Simulation summary

With r2SCAN, we obtain for Ge3Sn6C (R3m) (at 3 GPa) a near-Fermi-level density of states (DOS, window half-width ≈ 0.2 eV) of 0.133 states/eV per atom.
With HSE06, we obtain for Ti8CN (Fm-3m) an E_f of -0.6 eV per atom.
Measurements on unstrained MgGeO3 (Pbca) find an optical gap of 5.68 eV (polycrystal, 295 K, diffuse reflectance). Calculations on post-perovskite MgGeO3 (Cmcm) (+2% biaxial strain in the (010) plane) with DD-RSH-CAM yield a calculated minimum direct band gap of 6.005 eV.
Calculations on YSc2AlN4 (Pm) with SevenNet-l3i5 (machine-learned potential) yield a frequency of the lowest Γ-point optical mode (negative values denote imaginary frequencies) of 101.3 cm^-1.
Calculations on Sr2Mg3AsP7 (Cm) with LDA yield a harmonic average of the effective mass of holes over crystal directions of 0.582 m_e.
Calculations on LuAg2GaS4 (I-4) with MACE-MPA-0 (machine-learned potential) (remark: without LO-TO splitting) yield an ω_max(Γ) of 324 cm^-1.
With r2SCAN+D3(BJ), we obtain for Nb3MoS8 (R3m) ((0001) in-plane biaxial strain of -3%) a calculated band gap of 0.0 eV.
With HSE06+BSE, we obtain for zinc-blende SiGe (F-43m) (at 4.5 GPa) a n_BSE(589 nm) of 4.409.